Calculated properties

Task: estimate the r2SCAN meta-GGA result for TaWTiRu (F-43m).
Answer: bulk modulus 243 GPa

Experiment gives HfRh3 (Pm-3m) a volume of 14.96 Å³/atom (diffraction).
Task: estimate the LAK result for Cu3Au-type HfRh3.
Answer: volume 16 Å³/atom

Q: What does DFT (PBEsol) give for ordered Ga0.5Al0.5N (P3m1) (with the lattice vectors of InAlN2)?
A: The hole mass (harmonic mean over directions) is 0.454 m_e.

Q: What does DFT (PBEsol) give for L12 ScPd3 (Pm-3m)?
A: The density of states within about 0.2 eV of the Fermi level is 0.665 states/eV per atom, the mean Fermi velocity is 3.630 10⁵ m/s, the Drude plasma energy (mean over directions) is 4.758 eV and the resistivity times mean free path, ρλ (mean over directions) is 11.38 10⁻¹⁶ Ω m².

Task: estimate the DFT (PBEsol) result for ζ′-Au5Sn (uniaxial ε_[0001] = +2.4%, ε_⊥ = 0) (remark: doubtful).
Answer: energy relative to the unstrained cell 5.957 meV/atom

Q: What does GLLB-SC give for YGaN2 (P3m1) (under biaxial strain of -3% in the (0001) plane)?
A: The mean electron mass is 0.21 m_e.

Q: What does r2SCAN meta-GGA give for WRuN (P4/nmm)?
A: The calculated band gap is 0.0 eV.

In experiments on LiNi2Sn (Fm-3m), the volume is 13.25 Å³/atom (diffraction).
Q: What does DFT-LDA give for LiNi2Sn (Fm-3m)?
A: The volume is 12 Å³/atom.